{"compound": "Ti5AgSn3", "space_group": "P63/mcm", "method": "r2SCAN", "computed band gap Eg [eV]": 0.00}
{"compound": "triclinic Cd15AuO8Te8", "space_group": "#1", "method": "r2SCAN", "computed band gap Eg [eV]": 0.23}
{"compound": "Cu12As4S13 tennantite", "method": "r²SCAN+rVV10", "computed band gap Eg [eV]": 0.00, "expt.": "Cu12As4S13 (I-43m): band gap = 1.75 eV (nanostructure)"}
{"compound": "tetragonal LiNiSbO4", "space_group": "#91", "method": "HSE06", "computed band gap Eg [eV]": 3.95}
{"compound": "Zn11ZrMo12O48", "space_group": "C2", "method": "r²SCANh", "computed band gap Eg [eV]": 0.88}
{"compound": "orthorhombic BaAg3Te3", "space_group": "#71", "method": "HSE06", "computed band gap Eg [eV]": 0.00}
{"compound": "K2Mg2Si2O7", "space_group": "P-31m", "method": "GW (G0W0@r²SCAN)", "computed band gap Eg [eV]": 8.65}
{"compound": "La3AlSn3", "space_group": "C2/m", "method": "r2SCAN", "computed band gap Eg [eV]": 0.00}
{"compound": "Mg2Ni4C", "space_group": "I41/amd", "method": "PBEsol", "computed band gap Eg [eV]": 0.00}
{"compound": "orthorhombic Ba2Sc2O5", "space_group": "#46", "method": "HSE06", "computed band gap Eg [eV]": 4.20}
{"compound": "MoN2", "space_group": "P-6m2", "method": "an optimally tuned hybrid with spin-orbit coupling", "computed band gap Eg [eV]": 1.16}
{"compound": "orthorhombic zirconium nitride fluoride (ZrNF)", "space_group": "#59", "method": "HSE06", "computed band gap Eg [eV]": 3.08}